## rock-salt scandium nitride
PBEsol results
volume: 11.2 Å³ per atom
measured: volume 10.94 Å³/atom (diffraction)